V2TiNa6F18 in P-3m1 was studied in r2SCAN meta-GGA, where its magnetic moment per atom equals 0.1 μ_B/atom.

OsVAg4O6 in C2 was studied in r2SCAN meta-GGA, where its magnetic moment per atom equals 0.3 μ_B/atom.

VGaCa2O6 in Fm-3m was studied in PBE+U, where its magnetic moment per atom equals 0.0 μ_B/atom.

VHfO4 in P21212 was studied in DFT (PBEsol), where its magnetic moment per atom equals 0.2 μ_B/atom.

Within DFT (PBEsol), Ni2Co3Fe5 in P4/mmm is found to have a magnetic moment per atom of 2.0 μ_B/atom.

Within HSE06 hybrid DFT, NiAs-type CrTe in P63/mmc (spins ferromagnetic) is found to have a magnetic moment per atom of 2.0 μ_B/atom. In the lab, CrTe (P63/mmc) shows a saturation moment per atom of 1.065 μB (10 K, magnetisation against field).

CuFeSr2O6 in Fm-3m was studied in DFT-LDA, where its magnetic moment per atom equals 0.4 μ_B/atom.

Within DFT (PBEsol), NiCo3Fe4 in Cmmm (+1.5% shear strain between [100] and [010]) is found to have a magnetic moment per atom of 2.1 μ_B/atom.

TaFePb2O6 in Pmm2 was studied in r²SCAN+rVV10 (remark: not the ground state), where its magnetic moment per atom equals 0.5 μ_B/atom.

Co2SrO3 in Cmmm (+0.8% biaxial strain in the (010) plane) was studied in DFT (PBE), where its magnetic moment per atom equals 0.6 μ_B/atom.

Within r2SCAN meta-GGA, AlMn2C2 in Cmmm is found to have a magnetic moment per atom of 0.9 μ_B/atom.

PtCrO2 in C2/m (-1.5% uniaxial strain along [001]) was studied in DFT (PBE), where its magnetic moment per atom equals 0.0 μ_B/atom.